* gallium(III) arsenide in No. 186, on the lattice of GaP: hybrid DFT (HSE06) theoretical lowest direct bandgap 1.820 eV [expt.: unstrained GaAs (zincblende, F-43m): band gap = 1.42 eV (300 K, spectroscopic ellipsometry)]
* lanthanum platinum borocarbide in No. 139: DFT (PBE) density of states within about 0.2 eV of the Fermi energy 0.375 states/eV per atom, unscreened plasma energy averaged over polarisation directions 4.737 eV, in-plane Drude plasma frequency 4.518 eV, bare c-axis plasma frequency ωp,c 5.148 eV, product of resistivity and electron mean free path, averaged over directions 12.94 10⁻¹⁶ Ω m², (ρλ)_ab 14.30 10⁻¹⁶ Ω m²
* In3Lu in No. 221: r²SCAN+D3(BJ) (remark: doubtful) density of states within about 0.2 eV of the Fermi energy 0.409 states/eV per atom
* MoN2W in No. 51, +2% uniaxial strain along [010]: DFT (LDA) density of states within about 0.2 eV of the Fermi energy 0.424 states/eV per atom
* LiLaHfTiO6 in F-43m: DFT (PBE) (remark: doubtful) hole effective mass (harmonic mean over directions) 1.473 m_0
* wurtzite cadmium(II) sulfide in No. 186, +1% biaxial strain in the (0001) plane: DFT (LDA) atomic volume 23.9 Å³ per atom [expt.: unstrained CdS (P63mc): volume = 25.12 Å³/atom (diffraction)]
* bcc indium, started as I4/mmm: DFT (PBE) density of states within about 0.2 eV of the Fermi energy 0.474 states/eV per atom, Fermi-surface average of vF 14.57 10⁵ m/s, single-crystal elastic constant C11 34.42 GPa, single-crystal elastic constant C12 35.65 GPa, single-crystal elastic constant C44 9.58 GPa, E − E_bcc -0.11 meV per atom
* AgBiGe2P4 in No. 82, +2% biaxial strain in the (001) plane, other dimensions held: SevenNet-0 (machine-learned potential) strain energy 7.856 meV per atom, average in-plane stress (σxx + σyy)/2 (tensile > 0) 2.510 GPa
* In3NP2 in No. 6, -1.6% biaxial strain in the (001) plane: DFT (r2SCAN) lattice constant a 6.749 Å, lattice parameter b 3.895 Å, lattice parameter c 9.768 Å, density 5.438 g/cm³, ⟨dNN⟩ 2.315 Å, smallest first-neighbour distance of indium 2.181 Å
* Hf3N5Nb2 in No. 166, at 6 GPa: DFT (r2SCAN) lattice constant a 3.137 Å, lattice parameter c 38.61 Å, density 11.98 g/cm³, ⟨dNN⟩ 2.215 Å, smallest first-neighbour distance of nitrogen 2.196 Å, first-shell N bond distance (max.) 2.240 Å
* Pb2ZrTiO6 in Pmm2: DFT (PBE) theoretical band gap 2.36 eV
* Ge2Sb4Se3Te5 in R3m, +2.25% biaxial strain in the (0001) plane, other dimensions held: rev-vdW-DF2 strain energy 8.860 meV per atom, average in-plane stress (σxx + σyy)/2 (tensile > 0) 2.091 GPa
* Sn2Mg3As2O2 in I4/mmm: DFT (PBEsol) atomic volume 17.6 Å³ per atom
* β-tin Ge in I41/amd: DFT (r2SCAN) frequency of the lowest Γ-point optical mode (negative values denote imaginary frequencies) 76.12 cm^-1
* Al2BaHfO6 in No. 155: DFT (LDA) (remark: without LO-TO splitting) highest phonon wavenumber at q = 0 (without LO–TO splitting) 770 cm^-1
* Mo2STe3 in No. 44, +1% biaxial strain in the (010) plane: optB88-vdW (remark: doubtful: the gap is so narrow that the bands may be inverted) hole effective mass (harmonic mean over directions) 1.120 m_0
* BiF12Li2Sb in No. 2: DFT (PBE) (remark: doubtful) lattice constant a 5.362 Å, lattice parameter c 9.306 Å
* ZrNbN2 in P3m1: DFT (PBE) density of states within about 0.4 eV of the Fermi energy 0.413 states/eV per atom
* indium(I) iodide, atomically thin sheet: DFT (LDA) IP 4.82 eV
* S5Se3W4 in No. 6, Pm order with 35% unlike pairs: PBE+D3(BJ) density 8.556 g/cm³, ⟨dNN⟩ 2.439 Å, lattice constant a 5.539 Å, lattice parameter b 3.199 Å, lattice parameter c 12.40 Å, β (conventional cell) 90.01 deg
* AsIn2N in No. 160, +2% uniaxial strain along [0001], other dimensions held: DFT (PBEsol) theoretical band gap 0.00 eV
* Cd2HgS2Se in No. 156: PBE+D3(BJ) theoretical band gap 0.18 eV
* Bi2PbTe4 in No. 119: GFN1-xTB (tight binding) frequency of the lowest Γ-point optical mode (negative values denote imaginary frequencies) -93.90 cm^-1
* GaIn2N4Y in No. 6, at 6 GPa: DFT (r2SCAN) atomic volume 14.5 Å³ per atom